1. ZnIn22SnO32 (space group P-42m), (100) surface: DFT (PBEsol) surface energy 0.61 J/m²
2. MgAl3GeN5 (space group C2221): DD-r2SCANH with spin-orbit coupling computed band gap 5.55 eV
3. Al₂O₃(001) slab (space group Pnma): DFT (r2SCAN) surface energy 0.78 J/m²; vs expt.: Al2O3 (phase not stated): mean surface energy = 0.905 J/m² (face)
4. Ca₃LaIr (space group Cmcm): DFT (r2SCAN) formation energy -0.30 eV per atom
5. CuAl2-type FeGe₂: DFT (r2SCAN) bulk modulus 117 GPa
6. MgMn2F6 (space group R3): r2SCAN+U, an upper bound depth of the polar well 127.2 meV per atom, barrier to reversing the polarisation 127.2 meV per atom
7. Pt₄HfS₆(001) slab (space group C2/m): r2SCAN+D4 surface energy 0.76 J/m²
8. ordered Mg₀.₂₅Zn₀.₇₅Se (space group I-42m), carriers: holes: PBEsol, with HSE06's band energies acoustic phonons' share of the holes' resistance, to the nearest 5% 10 %, holes' density-of-states mass on HSE06's bands 1.16 mₑ
9. GaGe (space group R-3m), non-spin-polarized: DFT (r2SCAN) computed band gap 0.00 eV
10. PbHfO₃ (space group R3c): hybrid DFT (HSE06) computed least direct gap 4.02 eV; vs expt.: PbHfO3 (perovskite, Pbam): band gap = 3.4 eV (optical measurement)
11. In6Ga4Te25 (space group P4/m): r2SCAN+rVV10 computed Kane energy of the transition across the least direct gap 1.09 eV
12. CuBeSe₂ (space group P-4m2), spin-orbit: if heavy: DFT (r2SCAN) resistivity at 300 K of a square wire 8 nm wide in r2SCAN, with any correction for spin-orbit coupling 40.0 μΩ cm
13. MnTe (space group P4/nmm): r2SCAN+rVV10 volume 28.8 Å³ per atom; vs expt.: MnTe (P63/mmc): volume = 25.25 Å³/atom (diffraction)
14. Cs₂SnTe₄(111) slab (space group C2): r2SCAN+rVV10 (remark: perhaps lowered by a distortion) surface energy 0.19 J/m²
15. NaCuO (space group I4/mmm), temperature: 300: r2SCAN+U lattice thermal conductivity along c at 300 K by the Boltzmann equation in r2SCAN+U 5.30 W/(m K)
16. TiV₄B₆ (space group Cmmm): DFT (r2SCAN) magnetic moment 0.00 μB per atom